Simulation summary

Formula  Symmetry  experiment  Method  Remark  Result
tetragonal LuPt2Ga2  I4/mmm  -  r2SCAN  -  formation energy per atom -0.96 eV per atom
hexagonal KHg2  P63/mmc  KHg2 (Imma): formation enthalpy = -20 kcal/mol (298 K)  PBEsol  -  formation energy per atom -0.24 eV per atom
hexagonal Eu2SnCl6  P-62m  -  r2SCAN  the magnetic order is undecided  maximum local magnetic moment 6.88 Bohr magnetons; μ_0M_s 0.73 T; FM stabilisation energy against the most favourable competing order 1 meV per magnetic atom
tetragonal Cs2LaF5  I-4m2  -  r2SCAN  -  formation energy per atom -3.57 eV per atom
orthorhombic La3Zn  Cmcm  -  r2SCAN  -  net magnetization 0.00 Bohr magnetons per atom
hexagonal Ti3CdB4  P-6m2  -  r2SCAN  -  maximum phonon frequency ω_max at the Gamma point (no NAC) 907 cm⁻¹; minimum optical vibrational frequency 82 cm⁻¹; phonon ω_rms 495 cm⁻¹
trigonal Mn3As2  P-3m1  Mn3As2 (C2/m): net moment = 0.198 μB/atom (in a field of 10 kOe, at a low temperature, by magnetometry, on a powder)  r2SCAN  -  net magnetization 0.00 Bohr magnetons per atom
monoclinic KNa2Li(SO4)2  C2/c  -  r2SCAN  -  net magnetization 0.00 Bohr magnetons per atom
W2MoSe6  P-62m  -  r2SCAN  -  CBM effective mass 0.67 m_0
LaNi2As2  I4/mmm  -  r2SCAN  -  net magnetization 0.00 Bohr magnetons per atom
trigonal BiPO4  -  -  r2SCAN, of the electrons alone, at long wavelengths  -  refractive index 1.846; birefringence 0.090
TlYTe2  R-3m  -  r2SCAN+rVV10  -  net magnetization 0.00 Bohr magnetons per atom
cubic CaCd2In  Fm-3m  -  r2SCAN  -  mean atomic volume 24.0 Å³/atom
rhombohedral ordered BaMg1.5Cd0.5  R-3m  -  PBEsol  -  Allen–Dynes logarithmic average frequency 8.1 meV; London magnetic penetration depth of the defect-free crystal 76 nm; clean-limit coherence length 66 nm; relative width of the superconducting gap distribution on the Fermi surface 19 %; λ⟨ω²⟩ 102 meV²
orthorhombic K3AgGe4  Pmmn  -  r2SCAN  -  theoretical density 3.50 g cm⁻³; E_hull (compound itself excluded from the hull) -22 meV/atom; cohesion energy 2.86 eV per atom
hexagonal Rb6HgTe4  P63mc  -  HSE06  -  theoretical direct band gap 1.95 eV; theoretical band-gap energy (incl. SOC) 1.77 eV
rhombohedral Na3SbSeS3  R3m  -  r2SCAN  -  mean atomic volume 24.0 Å³/atom
trigonal NaZr2CS2  P-3m1  -  r2SCAN  -  theoretical density 4.55 g cm⁻³; E_hull (compound itself excluded from the hull) 1 meV/atom; cohesion energy 5.88 eV per atom; density of states at the Fermi level 0.19 per eV per atom
rhombohedral Y(NH2)3  R3c  -  the Bethe-Salpeter equation (on r2SCAN's bands)  -  S1 exciton binding energy (BSE) 0.784 eV; first bright exciton energy above S1 0.000 meV; energy difference ΔE between the first non-dark singlet state and the lowest singlet state 0.000 meV; total oscillator strength of the first bright excitonic transition 2.18 per nm³; lowest bright exciton oscillator strength for optimally polarised light 6.5 per nm³; exciton singlet–triplet splitting 104.5 meV
rhombohedral La3Zn4I  R-3m  -  r2SCAN  -  formation energy per atom -0.63 eV per atom
triclinic NaHTeO3  P-1  -  HSE06  without LO-TO splitting  highest-frequency Γ mode without LO–TO splitting 2977 cm⁻¹
triclinic LiSb5S8  P-1  -  r2SCAN+rVV10  -  static relative permittivity 40.6
orthorhombic Sr2CaPbO4  Fmm2  -  r2SCAN  -  CBM effective mass 1.25 m_0
fcc Ga  -  -  r2SCAN  -  formation energy per atom 0.14 eV per atom